Calculated properties

B1 Pt2 Yb1 in P6222, neutral ytterbium vacancy (V_Yb), 36-site supercell by DFT (PBEsol) (remark: doubtful: the average over energy may be far from the value at the Fermi level itself, and can even change the other way) => density of states within about 0.4 eV of the Fermi level 3.616 states/eV per atom
Al1 Hf1 Nb1 O6 in P42nm, oxygen-site nitrogen (N_O) (site 1 of 3), doped with 8.33% nitrogen by DFT (PBEsol) => net spin moment of the cell 1 μB, largest spin moment on one atom 0.618 μB
Al2 Ni2 Si2 Ta1 Ti1 in Pmm2 by r2SCAN meta-GGA => volume 13.7 Å³ per atom
Ge2 Ni1 in Fm-3m, (311) slab, 8.5 Å thick by DFT (PBEsol) => density of states within about 0.2 eV of the Fermi level 0.398 states/eV per atom
Ca1 Hf3 N4 in P63/mmc, calcium-site niobium (Nb_Ca), on 1 of 6 sublattice sites by DFT (PBEsol) => density of states within about 0.4 eV of the Fermi level 0.251 states/eV per atom
ordered Ba5As1.5P1.5 in Amm2 by DFT (PBEsol) => density of states within about 0.4 eV of the Fermi level 0.424 states/eV per atom
Ti6Al2O, (0001) film, about 9 Å thick (on the ordered crystal's own axes) by DFT (PBEsol) => work function 4.53 eV
Al1 Au2 Pd3 in Cmmm by HSE06 hybrid DFT (remark: doubtful: it includes the strain energy of another functional's geometry) => energy of formation -0.57 eV per atom
Mo1 Zr5 in P4/mmm by HSE03 => density of states within about 0.4 eV of the Fermi level 1.278 states/eV per atom
CuAu-type LiBi, (110) slab, 21.3 Å thick by vdW-DF-C09 => calculated band gap 0.00 eV [expt.: bulk LiBi (P4/mmm): band gap 0 eV (a metal, no gap)]
Bi1 Cd2 O6 Y1 in R3, neutral cadmium vacancy (V_Cd) (site 2 of 2), 30-site supercell by vdW-DF2 => net spin moment of the cell 1.999 μB, largest spin moment on one atom 0.407 μB
Eu1 Rb1 Se2 in R-3m by DFT (PBEsol) => volume 31.2 Å³ per atom